Computed values

crystal; symmetry; experiment; theory; result
BaHgS2; Pmc21; volume = 27.86 Å³/atom (296 K, diffraction); revPBE+D3; average volume per atom 27 Å3/atom
chalcopyrite silver indium selenide; I-42d; a = 6.095, c = 11.69 Å (chalcopyrite, 298 K); DFT (r2SCAN); "unit-cell parameter a 6.148 Å; c-axis length 11.875 Å"